Computed values

formula, space group, system, functional, volume [Å³/atom], experimental value
CaIn₂Sb, P4/mmm, at p = 4.5 GPa, r2SCAN+rVV10+SOC, 24.2, -
TiCo₂Ge, P4₂/mmc, -, DFT-r2SCAN, 12.5, -
Sc₅GaN₆, C2/m, (001)-plane biaxial strain: +3%, DFT-r2SCAN, 11.7, -
thortveitite-type In₂Si₂O₇, -, "ε_[001] = -1.6%, uniaxial", DFT-PBEsol, 12.0, "unstrained In2Si2O7 (C2/m): volume 11.89 Å³/atom (300 K, diffraction)"
Hf4Nb3C6, R-3m, -, PET-OMAD-S (machine-learned potential), 13.6, -
La₄AsPTe₂, Pmm2, (001)-plane biaxial strain: -1%, DFT-PBEsol, 29.7, -
Sn₃PbTe₄, Pm3̄m, -, DFT-PBEsol, 31.6, -
MnP-type PdGe, Pnma, at 7.5 GPa, DFT-r2SCAN, 15.4, PdGe (Pnma) at ambient pressure: volume 15.75 Å³/atom (diffraction)
SnGe₁₂Si, R3m, -, PET-OMAD-S (machine-learned potential), 23.3, -
VPtS4, P2/m, -, rev-vdW-DF2, 18.1, -
Co₅Cu₃, R3̄m, -, DFT-PBEsol, 10.7, -
Au5AgP, P4/mmm, -, DFT-PBEsol, 17.5, -
ScAl4N5, Immm, -3.6% biaxial strain in the (001) plane, MACE-MPA-0 (machine-learned potential), 8.7, -
Hf2Ni3CuAl2, P3m1, -, DFT-PBEsol, 14.2, -
Nb₂Mo₃, C2/m, -, SCAN, 16.4, -
GeTe₂, P4₁2₁2, -, DFT-PBEsol, 31.5, -
CaGa₄O₇, C2/c, "ε_[010] = +0.5%, uniaxial", PET-OMAD-S+D3(BJ) (machine-learned potential), 13.3, unstrained CaGa4O7 (C2/c): volume 13.36 Å³/atom (diffraction)
BaSrHgGe, P-43m, -, DFT-r2SCAN, 32.1, -
HfO₃, Cmcm, (010)-plane biaxial strain: +0.5%, rev-vdW-DF2, 11.8, -
BaAg2AlTe4, I-42m, -, HISS, 31.9, -
CoNi₃, I4/mmm, -, DFT-r2SCAN, 10.6, -
Ta₆Bi₂P, P6̄2m, -, SCAN+rVV10, 18.3, -
Er₂TeS, R3̄m, -, DFT-PBEsol, 24.5, -
As4SO7, P-1, at 3 GPa, SevenNet-0+D3(BJ) (machine-learned potential), 13.9, -
CaNiSb₂, P4/nmm, -, SevenNet-0 (machine-learned potential), 23.4, -
HfSe₂, P6₃/mmc, -, optPBE-vdW, 26.4, -
C₅H₃Br₂N, Fmm2, -, HSE06+D3(BJ), 14.5, -
Mn₂RuSn, F4̄3m, parallel spin configuration, WC, 15.1, -
Cu₂ScInO₄, R3̄m, -, SevenNet-l3i5 (machine-learned potential), 13.6, -
YScNb3C4, Cm, -, DFT-r2SCAN, 13.6, -
Be₂Cd₃SSe₄, I4̄m2, (001)-plane biaxial strain: -1.5%, DFT-HSE06, 22.6, -
Cu6Ga2BiSb, P-6m2, -, DFT-PBEsol, 16.5, -